First-principles data

- CaMg2Sb2 (P-3m1), at a pressure of 2 GPa: DFT (PBEsol) average volume per atom 26.7 Å³/atom [observed: CaMg2Sb2 (P-3m1) at ambient pressure: volume 28.51 Å³/atom (diffraction)]
- WTa2 (P-3m1): SevenNet-0 (machine-learned potential) average volume per atom 17.5 Å³/atom
- MgPbSe2 (R-3m): DFT (PBE) average volume per atom 25.7 Å³/atom
- CuAl4 (I4/mmm): DFT (PBEsol) average volume per atom 14.9 Å³/atom
- 2H-SnS2 (P-3m1), ε_biax = -3% in the (0001) plane: PBE+rVV10L average volume per atom 22.8 Å³/atom
- inverse perovskite K3AuO: PET-MAD-S 1.6 (machine-learned potential) average volume per atom 28.5 Å³/atom [observed: volume 28.78 Å³/atom (diffraction)]
- B3 ZnO, ε_biax = +1.5% in the (001) plane: PET-MAD-S 1.6+D3(BJ) (machine-learned potential) average volume per atom 11.7 Å³/atom [observed: unstrained ZnO (P63mc): volume 11.90 Å³/atom (298 K, diffraction)]
- zinc-blende Si0.5Ge0.5, ε_biax = -0.8% in the (001) plane: PET-OMat-S (machine-learned potential) average volume per atom 21.7 Å³/atom
- B2AlAs3 (I-4m2): DFT-LDA average volume per atom 16.1 Å³/atom
- L12 HfRh3, ε_biax = -1.2% in the (001) plane: DFT (PBEsol) average volume per atom 14.6 Å³/atom [observed: unstrained HfRh3 (Pm-3m): volume 14.96 Å³/atom (diffraction)]
- beta-CoAl, ε_biax = -1% in the (001) plane: rVV10 average volume per atom 11.6 Å³/atom
- La2Bi (I4/mmm): PET-OMAD-S (machine-learned potential) average volume per atom 33.1 Å³/atom